Calculated properties

With DFT (PBEsol), we obtain for rh-In$_{2}$O$_{3}$ an average volume per atom of 12.8 Å^3/atom. In the lab, In2O3 (R-3c) shows a volume of 12.61 Å³/atom (diffraction).

Calculations on Ni3Al4 in C2/m with DFT (PBE) yield an average volume per atom of 14.5 Å^3/atom.

Calculations on monoclinic ZrO$_{2}$ in P2$_{1}$/c with DFT-LDA yield an average volume per atom of 11.3 Å^3/atom. In the lab, it shows a volume of 11.88 Å³/atom (diffraction).

Calculations on rhombohedral SrCa$_{4}$S$_{5}$ in R$\bar{3}$m with SevenNet-l3i5 (machine-learned potential) yield an average volume per atom of 24.2 Å^3/atom.

Calculations on triclinic YTaBr$_{5}$Cl$_{3}$ in P1 with PBE+D3(BJ) yield an average volume per atom of 31.2 Å^3/atom.

Calculations on hexagonal Zr$_{6}$CoGa$_{2}$ in P$\bar{6}$2m with MACE-MPA-0 (machine-learned potential) yield an average volume per atom of 19.8 Å^3/atom.

Calculations on YMn6Sn6 (Y166) in P6/mmm with TPSS yield an average volume per atom of 17.3 Å^3/atom.

Calculations on monoclinic Ge$_{2}$SSe in P2$_{1}$/m with rev-vdW-DF2 yield an average volume per atom of 22.2 Å^3/atom.

With MACE-MPA-0 (machine-learned potential), we obtain for tetragonal Sr$_{2}$ZrTiO$_{6}$ in I4/m an average volume per atom of 13.3 Å^3/atom.

With PET-OMat-S (machine-learned potential), we obtain for trigonal HgCdSTe in P3m1 an average volume per atom of 31.4 Å^3/atom.

With SevenNet-0 (machine-learned potential), we obtain for tetragonal GaAlN$_{2}$ in P$\bar{4}$m2 an average volume per atom of 11.2 Å^3/atom.

Calculations on tetragonal Li$_{2}$Mg$_{4}$GaAg in P4/mmm with PET-MAD-S 1.6 (machine-learned potential) yield an average volume per atom of 18.0 Å^3/atom.

With PET-OMat-S (machine-learned potential), we obtain for tetragonal MnVFe$_{2}$Co$_{2}$Si$_{2}$ in P$\bar{4}$m2 an average volume per atom of 11.1 Å^3/atom.

Calculations on orthorhombic SrPdAuGe$_{2}$ in F222 with DFT (PBEsol) yield an average volume per atom of 20.2 Å^3/atom.

Calculations on trigonal Mn$_{2}$SSe in P3m1 with DFT (PBEsol) (remark: not the ground state) yield an average volume per atom of 23.0 Å^3/atom.

Calculations on hexagonal TaNbC$_{2}$ in P$\bar{6}$m2 with DFT (PBE) yield an average volume per atom of 11.5 Å^3/atom.

With MACE-MPA-0 (machine-learned potential), we obtain for W2MoSi6 in Fmmm an average volume per atom of 13.5 Å^3/atom.

Calculations on hexagonal HfC in P6$_{3}$mc with PET-OMAD-S (machine-learned potential) yield an average volume per atom of 14.5 Å^3/atom.

With PET-OMat-S (machine-learned potential), we obtain for Co2Si-type Ni$_{2}$Ge an average volume per atom of 11.9 Å^3/atom.

Calculations on monoclinic InGa$_{3}$Te$_{2}$SeS in Cm with MACE-MPA-0+D3(BJ) (machine-learned potential) yield an average volume per atom of 27.9 Å^3/atom.

With SevenNet-l3i5 (machine-learned potential), we obtain for cubic CoSbS in P2$_{1}$3 an average volume per atom of 16.7 Å^3/atom. In the lab, CoSbS (Pmn21) shows a volume of 17.15 Å³/atom (diffraction).

Calculations on cubic Ca$_{6}$SnPbO$_{2}$ in Fm$\bar{3}$m with DFT-LDA yield an average volume per atom of 21.1 Å^3/atom.

With revPBE, we obtain for Mo in Im-3m an average volume per atom of 15.9 Å^3/atom. Measurements on it find a volume of 15.58 Å³/atom (diffraction).

Calculations on rock-salt NbC in Fm-3m with AM05 yield an average volume per atom of 10.9 Å^3/atom. Experiment gives NbC (Fm-3m) a volume of 11.16 Å³/atom (diffraction).

Calculations on rhombohedral CoNiSi$_{4}$ in R$\bar{3}$m with r2SCAN meta-GGA yield an average volume per atom of 12.6 Å^3/atom.

With DFT (PBE), we obtain for LaY4N5 in R-3m an average volume per atom of 15.5 Å^3/atom.

With PET-OMAD-S (machine-learned potential), we obtain for tetragonal Ru$_{2}$GaAl in P4/mmm an average volume per atom of 13.2 Å^3/atom.

Calculations on cubic IrPd$_{3}$ in Pm$\bar{3}$m with MACE-MPA-0 (machine-learned potential) yield an average volume per atom of 14.9 Å^3/atom.

Calculations on cubic Zn$_{4}$S$_{3}$O in P$\bar{4}$3m with DFT-LDA yield an average volume per atom of 16.7 Å^3/atom.

With MACE-MPA-0 (machine-learned potential), we obtain for monoclinic Ca$_{4}$SeS$_{3}$O$_{12}$ in Pm an average volume per atom of 14.5 Å^3/atom.

Calculations on orthorhombic SnS in Pnma with DFT (PBE) yield an average volume per atom of 26.1 Å^3/atom. When it is measured, the volume is 24.54 Å³/atom (diffraction).

With DFT (PBEsol), we obtain for Ag7Au5In2Sn2 in I-42m an average volume per atom of 18.0 Å^3/atom.